Simulation summary

At the DFT-r2SCAN level, rocksaline MgMoN2 shows a V/N of 9.6 Å3/atom. In the lab, it shows a volume of 9.68 Å³/atom (298 K, diffraction).